Computed values

YIn2AlO6 (space group R3) was studied in DFT-PBEsol, where its orientationally averaged effective hole mass (harmonic average) equals 2.177 m_e. SnPtSSe3 (space group P3m1, no. 156) was studied in rev-vdW-DF2, where its theoretical bandgap energy equals 0.00 eV. V4AlTe8 (space group F-43m, no. 216) was studied in SevenNet-0 (machine-learned potential), where its Hill shear modulus equals 13.78 GPa, its Hill-averaged Young's modulus equals 33.02 GPa, its elastic modulus C11 equals 31.94 GPa, its elastic modulus C12 equals 11.41 GPa and its elastic modulus C44 equals 16.77 GPa. Within DFT (LDA), TiV4Si3 (space group I4/mcm, no. 140) (-1.5% (001) biaxial strain) is found to have a theoretical bandgap energy of 0.00 eV. L10 NiFe (space group P4/mmm, no. 123) (+1.2% (001) biaxial strain) was studied in DFT-PBEsol, where its mean atomic volume equals 11.0 Å3/atom. In experiments on unstrained NiFe (P4/mmm), the volume is 11.49 Å³/atom (diffraction). Within MACE-MPA-0+D3(BJ) (machine-learned potential), GeSSe (space group P3m1, no. 156) is found to have a heat of formation of -0.26 eV per atom. Within DFT-r2SCAN, a sheet of RuBr3 is found to have a maximum atom-resolved spin moment of 0.721 μ_B. BaCu (space group P6_3/mmc, no. 194) (+1.2% (11-20) biaxial strain) was studied in PET-MAD-S 1.6 (machine-learned potential), where its E(ε) − E(0) equals 1.101 meV/atom and its mean biaxial stress (tension positive) equals 0.433 GPa. Within DFT (LDA), Li2TaSbO6 (space group C2/m, no. 12) is found to have an average electron effective mass of 0.61 m_e. Hf3Zr3N4O6 (space group Cm) (+1.5% shear strain between [001] and [100]) was studied in DFT-r2SCAN, where its nearest-neighbor distance averaged over all atoms equals 2.077 Å, its minimum first-shell distance around Hf equals 2.062 Å and its maximum first-shell bond length around hafnium equals 2.300 Å. InAsO4 (space group P3_121, no. 152) (+1.6% (0001) biaxial strain) was studied in DFT-PBEsol, where its average electron effective mass equals 0.38 m_e. Within DFT-PBE, Cu4SiCO6 (space group C2) is found to have a theoretical E_g (direct) of 1.550 eV. Within MACE-MPA-0 (machine-learned potential), Al6N5P (space group Cm, no. 8) (-3% biaxial strain in (001), no Poisson relaxation) is found to have an E(ε) − E(0) of 25.24 meV/atom and a mean biaxial stress (tension positive) of -11.64 GPa. In3GaS4 (space group P3m1, no. 156) was studied in PBE+D3(BJ), where its heat of formation equals -0.60 eV per atom. L12 LaPd3 (space group Pm-3m) (-2% biaxial strain in the (001) plane) was studied in DFT-PBE, where its mean atomic volume equals 18.6 Å3/atom. In the lab, unstrained LaPd3 (Pm-3m) shows a volume of 18.89 Å³/atom (diffraction). Fe2CoNi (space group P4/mmm) was studied in DFT-PBE (remark: doubtful), where its c equals 5.524 Å. Within rev-vdW-DF2, GeSi3C6 (space group R3m, no. 160) (under 0.5 GPa pressure) is found to have a mean atomic volume of 10.1 Å3/atom. Within rev-vdW-DF2, CrPF (space group P-6m2, no. 187) (cell parameters taken from WPF) is found to have a nearest-neighbor distance averaged over all atoms of 2.221 Å and a mean distance between the Cr site and its first-shell neighbors of 2.425 Å. Within PBE+U, Li3VRuO5 (space group P-1) is found to have a unit-cell parameter a of 5.242 Å, a lattice parameter b of 5.967 Å and a c of 6.587 Å. Within MACE-MPA-0 (machine-learned potential), HfSi6C4Ge3 (space group R3m, no. 160) (remark: without LO-TO splitting) is found to have an ω_max(Γ) of 800 cm⁻¹. Fe3GaO6 (space group R3) (-0.5% biaxial strain in the (0001) plane) was studied in DFT-PBEsol, where its maximum atom-resolved spin moment equals 3.972 μ_B. orthorhombic perovskite KNbO3 was studied in optB88-vdW, where its mean atomic volume equals 13.2 Å3/atom. In experiments on it, the volume is 12.94 Å³/atom (diffraction). Within PBE0, Sn7Si (space group P3m1, no. 156) (+0.75% (0001) biaxial strain) (remark: doubtful) is found to have a theoretical E_g (direct) of 0.334 eV. Within DFT (LDA), TiMoN2 (space group P-3m1, no. 164) (+0.5% (0001) biaxial strain) is found to have a mean atomic volume of 9.5 Å3/atom. FeCoC2O6 (space group R-3, no. 148) (-0.8% (0001) biaxial strain) was studied in DFT (LDA), where its electronic DOS in a window of about ±0.2 eV centered on the Fermi energy equals 0.857 states/eV per atom, its spin polarisation near the Fermi level equals -97.78 %, its maximum atom-resolved spin moment equals 3.625 μ_B, its E(ε) − E(0) equals 1.079 meV/atom and its mean biaxial stress (tension positive) equals -2.352 GPa. Within DFT-r2SCAN, CuPt-ordered GaAlAs2 (under 0.5 GPa pressure) is found to have a theoretical bandgap energy of 1.37 eV. Zn8S2Se3Te3 (space group Pm, no. 6) (-4.5% (001) biaxial strain) was studied in DFT-PBE (remark: doubtful: the gap is so narrow that the bands may be inverted), where its orientationally averaged effective hole mass (harmonic average) equals 0.209 m_e. HfSnO4 (space group Cmmm, no. 65) (+1.6% (001) biaxial strain) was studied in DFT-PBEsol, where its maximum first-shell bond length around tin equals 2.107 Å and its out-of-plane strain ε_⊥ for the (001) orientation equals -0.977 %. Within DFT-PBEsol, CuAu-type LiBi is found to have a unit-cell parameter a of 3.332 Å, a c of 4.141 Å, a mass per unit volume of 7.800 g/cm^3, a nearest-neighbor distance averaged over all atoms of 3.136 Å, a minimum first-shell distance around Li of 3.136 Å and a maximum first-shell bond length around lithium of 3.332 Å. Measurements on it find a = 3.364, c = 4.246 Å (room-temperature powder X-ray diffraction) and a density of 7.43 g/cm³ (tetragonal, X-ray). Within PBE+D3(BJ), W3MoS8 (space group Pmm2, no. 25) (-1.5% (010) biaxial strain) (remark: doubtful) is found to have an average electron effective mass of 0.57 m_e. Within WC, Fe2GaO4 (space group Imma, no. 74) (remark: doubtful) is found to have an electronic DOS in a window of about ±0.4 eV centered on the Fermi energy of 0.516 states/eV per atom and a spin polarisation near the Fermi level of 5.55 %. L12 Cu3Au (space group Pm-3m, no. 221) was studied in AM05, where its mean atomic volume equals 12.8 Å3/atom. When it is measured, the volume is 13.08 Å³/atom (diffraction).